Calculated properties

compound; symmetry; method; cell volume per atom [Å3/atom]; experiment
Zr5Sn3; P63/mcm; PBEsol; 22.1; -
Na3Sr2TaO6; Fddd; PBE0; 14.2; -
Mn3Rh13; Amm2; r2SCAN; 13.7; -
Hg3Br2; Fdd2; r2SCAN+D4; 32.3; -
Tm2CuO4; Cmce; r2SCAN+U; 12.0; -
B19 MoRh; -; r2SCAN; 14.5; -
Ag2ICl2; Immm; HSE06+D3; 25.3; -
HoSc4Mg5; P4/mmm; r2SCAN; 24.0; -
BaOsSi; P4/nmm; vdW-DF3-opt2; 25.2; -
Ba2NiTeO6; R-3m; r2SCAN; 13.9; volume 13.87 Å³/atom (diffraction)
KTlBr4; Pnna; HSE06+D3; 34.4; -
gamma-Ag2WO4; Fd-3m; HSE06; 15.0; -
Tm4Pd3Ge; Pmm2; r2SCAN; 21.4; -
Ta3GaN; Cmcm; r2SCAN; 14.2; -
LuYO2(O2); Cm; r2SCAN; 12.6; -
In2PbSe; I-42d; r2SCAN+rVV10; 33.9; -
CdBeSe2; I-42d; HSE06; 22.2; -
RuNbO4; Cmmm; r2SCAN; 11.3; -
Zr5CdPb3; P63/mcm; r2SCAN; 22.7; -
Pb8Ti8O23; Pm; r2SCAN; 13.5; -
Zr4N3; R-3m; r2SCAN; 13.9; -
PbSc2S4; Pnma; r2SCAN; 21.7; volume 21.40 Å³/atom (diffraction)
K5AgI4; I4/mmm; r2SCAN+rVV10; 42.5; -
HgTi2O5; Cmcm; HSE06; 15.0; -
LiBa4Bi3O11; Amm2; r2SCAN+rVV10; 16.7; -
Ca3AsP2; P-62m; r2SCAN+rVV10; 24.6; -
CsDyO2; P63/mmc; r2SCAN; 18.4; -
LaAgMg2F8; I4/mmm; r2SCAN; 12.6; -
AgHgSbSe2; P21/m; r2SCAN+rVV10; 28.4; -
Y3HgC; Imma; r2SCAN; 23.3; -
GaNbI8; C2/m; r2SCAN+U; 43.6; -
KNaMg2Si4O10F2; C2/m; PBEsol; 12.2; volume 12.02 Å³/atom (diffraction)